DFT results

* In2MnZnF6 (Fm-3m): PBEsol+DMFT computed band gap 3.6 eV
* beta-Sn, under biaxial strain of -2% in the (110) plane: DFT (LDA) (remark: without LO-TO splitting) maximum zone-center phonon frequency (no LO-TO splitting) 139 cm^-1 [experiment: unstrained Sn (beta-Sn, body-centred tetragonal, I41/amd): highest zone-centre phonon = 125.1 cm⁻¹ (300 K, Raman scattering)]
* Ca4Mn4Sn3Ge (I4mm): DFT (LDA) (remark: not the ground state) electronic DOS in a window of about ±0.4 eV centered on the Fermi energy 0.996 states/eV per atom, spin polarisation of the electronic states near the Fermi level -13.18 %, largest local spin magnetic moment μ_spin 2.872 μ_B
* RbAuSeTe2 (C2/c): r2SCAN+D3(BJ)-ATM (remark: doubtful: it includes the strain energy of another functional's geometry) formation energy per atom -0.5 eV per atom
* NbZr3C2N2 (Cmmm), on the lattice of HfZr3C2N2: DFT-HSE06 electronic DOS in a window of about ±0.2 eV centered on the Fermi energy 0.285 states/eV per atom
* CaSiTeO6 (P312): DFT-r2SCAN computed Eg (direct) 4.609 eV
* TiMoC2 (R3m): r2SCAN+SOC computed band gap 0.0 eV
* CaHe2ZrF6 (Fm-3m): HSE06+BSE binding energy of the first direct exciton 3.632 eV, E_opt (first bright exciton) 6.365 eV, RI at 589 nm (incl. excitons) 1.477
* ordered RhBiSe0.25S0.75 (R3): DFT-HSE06 computed band gap 0.9 eV
* cubic CsGeBr3 (Pm-3m): DFT-r2SCAN mean atomic volume 34 Å³/atom
* CsBe2Cl5 (C2): PET-OMat-S (machine-learned potential) mean atomic volume 28 Å³/atom
* Hg4ZnSe2Te3 (Imm2): PET-OMAD-S (machine-learned potential) formation energy per atom -0.2 eV per atom
* As4Te4SeS (P2/m): DFT (LDA) Hill shear modulus 25.83 GPa, Young's modulus E in the Hill approximation 64.12 GPa, polycrystalline Poisson's ratio ν (Hill average) 0.241, longitudinal acoustic velocity (polycrystalline average) 3.522 km s⁻¹, vt (polycrystal) 2.056 km s⁻¹
* GaAlS2Se (Cm), -2.4% axial strain in the [010] direction: DFT-HSE06 computed band gap 3.0 eV
* Ca3CdF8 (Pm-3m): HSE06+BSE binding energy of the first direct exciton 1.316 eV, RI at 589 nm (incl. excitons) 1.567
* CsFeF6 (R-3m): TM formation energy per atom -2.2 eV per atom